| compound | symmetry | method | cell volume per atom [A^3/atom] | lab value |
|---|---|---|---|---|
| tetragonal Cu2SeTe | I-42d, tetragonal | GGA-PBEsol | 21.9 | - |
| tetragonal Sc3Rh2Al | P4/mmm, tetragonal | GGA-PBEsol | 17.1 | - |
| monoclinic Sn4Ge4SeSTe6 | Pm, monoclinic | PET-OMat-S (machine-learned potential) | 29.3 | - |
| LaAg | Pnma | GGA-PBEsol | 27.2 | LaAg (Pm-3m): volume = 26.58 Å³/atom (diffraction) |